1. GaScY6N8 (C2/m, #12), +1% [001] uniaxial strain, lateral dimensions fixed: DFT-PBE electron effective mass 0.22 mₑ
2. GeSi2O6 (C2, #5), -1.2% uniaxial strain parallel to [001]: DFT-PBEsol electron effective mass 0.52 mₑ
3. GaN, (0001) in-plane biaxial strain of +1%: GLLB-SC electron effective mass 0.17 mₑ [lab value: unstrained GaN (wurtzite, P63mc): electron mass = 0.23 m_e (infrared spectroscopy)]
4. SrCaPt3O8 (R3m), -2.4% uniaxial strain along [11-20]: DFT-PBE (remark: doubtful) electron effective mass 1.46 mₑ
5. Cd4Te3Se (P-43m, #215), cell parameters taken from Hg4Te3Se: revTPSS electron effective mass 0.07 mₑ
6. Cd6TeS3Se2 (Cm, #8), (001) in-plane biaxial strain of +1%: r2SCAN+D4 electron effective mass 0.12 mₑ
7. SnSi3C4 (P-43m, #215), +1.6% uniaxial strain parallel to [111]: DFT-PBE electron effective mass 0.54 mₑ
8. SnZrO4 (Cmmm, #65): WC electron effective mass 0.36 mₑ